DFT results

Within PBEsol+DMFT, TiInSeS [R3m] (on the lattice of ZrInSeS) is found to have a largest lasting moment of a d shell in the paramagnet of 0.326 μB, a largest instantaneous moment of a d shell of 1.527 μB and a mass enhancement of the quasiparticles of 1.294.
Within HSE06, MoFr2OI5 [I4mm] (-3% [110] uniaxial strain) (remark: not the ground state) is found to have a lattice constant a of 8.262 Å, a lattice constant c of 11.90 Å, a density of 4.878 g/cm³, a mean distance to the nearest neighbour of 2.855 Å, a shortest distance from Fr to its first shell of neighbours of 4.125 Å and a longest distance from Fr to its first shell of neighbours of 4.266 Å.
Within HSE06, Bi4Sr3BaCs4 [I-42m] (biaxial ε∥ = +0.8%, (001) plane) is found to have a calculated band gap of 1.1 eV.
Within r²SCAN+D4, Be4Te3O [P-43m] is found to have a calculated band gap of 0.2 eV.
Within PBEsol, ZnSe (zinc selenide) (remark: doubtful) is found to have a mean electronic relative permittivity of 7.431 and a long-wavelength refractive index (mean over directions) of 2.726. Experiment gives ZnSe (F-43m) an electronic permittivity of 5.7 and a refractive index of 2.4462 (polycrystal, at 2000 nm, 293 K).
Within r²SCAN+D3(BJ), NiIrLa2 [R3m] is found to have a lowest optical phonon at the zone centre (negative if imaginary) of 51.37 cm⁻¹.
Within PET-OMat-S (machine-learned potential), C2Si3 [Cm] is found to have a volume of 12 Å³/atom.
Sc2La4O9 [P-3m1] was studied in MACE-MPA-0 (machine-learned potential) (remark: without LO-TO splitting), where its highest zone-center phonon frequency equals 614 cm-1.
Within r2SCAN, SrAs2O6 [C2/m] (on the lattice of SrV2O6) is found to have a static dielectric constant of 16.
Zn3PbSSe3 [Cm] (at the lattice parameters of HgZn3SSe3) was studied in HSE06, where its mean distance to the nearest neighbour equals 2.416 Å and its mean distance from the Pb site to its 4 nearest neighbours equals 2.818 Å.
ZnLi3 [I4/mmm] was studied in LDA, where its volume equals 15 Å³/atom.
Within BLYP, AuRb3I2 [Immm] (remark: doubtful: it includes the strain energy of another functional's geometry) is found to have a formation energy of -1.3 eV/atom.
K2PbSnCl6 [R3] was studied in PBEsol, where its elastic Debye temperature equals 137.6 K.
Mo2GeSi3 [Amm2] was studied in r2SCAN, where its lattice constant a equals 4.571 Å, its lattice constant b equals 4.572 Å, its lattice constant c equals 7.910 Å, its density equals 7.008 g/cm³ and its mean distance to the nearest neighbour equals 2.598 Å.
Within LDA, ClBr [P2_1/c] (remark: without LO-TO splitting) is found to have a highest zone-center phonon frequency of 334 cm-1.
TaSn2Se4Te2 [C2/m] ((001)-plane biaxial strain: +1%, cell clamped out of plane) was studied in r²SCAN+D3(BJ), where its lowest optical phonon at the zone centre (negative if imaginary) equals -60.56 cm⁻¹.
Within rVV10, PtNiCo4Fe6 [C2/m] is found to have a net magnetic moment of 2.0 μB/atom.
Within mBEEF, GaZnScGe [Pmmm] is found to have a density of states within about 0.2 eV of the Fermi level of 0.394 states/eV per atom and a mean Fermi velocity of 6.750 10⁵ m/s.
Within PBEsol, Ga3N2P [P31m] is found to have a lowest optical phonon at the zone centre (negative if imaginary) of 103.7 cm⁻¹.
Al2InAsSb2 [P3m1] (at the lattice parameters of InGa2AsSb2) was studied in GW (G0W0 from r²SCAN), where its calculated smallest direct gap equals 0.646 eV.
GaAl7N8 [Cmmm] (-2% biaxial strain in the (001) plane) was studied in r2SCAN (remark: without LO-TO splitting), where its highest zone-center phonon frequency equals 842 cm-1.
MgLiCsS2 [I-4m2] was studied in LAK, where its calculated band gap equals 4.0 eV.
TiZn2 [P-62m] was studied in r2SCAN, where its volume equals 15 Å³/atom. As measured, TiZn2 (P63/mmc) has a volume of 15.19 Å³/atom (diffraction).
Within AM05, In2Mg [Cmmm] is found to have a formation energy of 0.0 eV/atom.
Within HSE06, AlP (aluminum phosphide) [P4_2/mnm] (-3% [001] uniaxial strain) is found to have a calculated smallest direct gap of 3.125 eV. Experiment gives unstrained AlP (F-43m) a smallest direct gap of 3.6 eV (298 K).
AlIn3Sc2N6 [C2/m] was studied in PET-OMAD-S (machine-learned potential), where its bulk modulus equals 191 GPa.
AlN (aluminum nitride) [R3m] (-0.8% [0001] uniaxial strain) was studied in PBEsol, where its energy relative to the unstrained cell equals 0.818 meV/atom and its uniaxial stress, positive in tension equals -3.059 GPa.
HfZrV10 [C2/m] (+0.8% biaxial strain in the (001) plane) was studied in LDA, where its density of states within about 0.4 eV of the Fermi level equals 1.646 states/eV per atom.
Na2H2ClF3 [Pm] (biaxial ε∥ = +1.5%, (001) plane) was studied in PBEsol, where its energy relative to the unstrained cell equals 0.754 meV/atom and its mean in-plane stress, positive in tension equals 0.546 GPa.
Within PBEsol, Hg3Ga3Sb2AsTe3 [Cm] (remark: doubtful: it relaxed to a cell whose proportions differ from the given one's by over 8%) is found to have a formation energy of -0.1 eV/atom.
Al2In2PAs3 [P3m1] was studied in HSE06, where its volume equals 25 Å³/atom.
Within PBEsol, RhPtHf4 [P4/mmm] is found to have a bulk modulus of 163 GPa.